How well do first-principles methods describe K4(H6TeO6)(P4O12)·2H2O (C2/c)?

Volume. Calculations give 11.98 Å³/atom with DFT-r2SCAN. Experiment gives 12.07 Å³/atom (diffraction).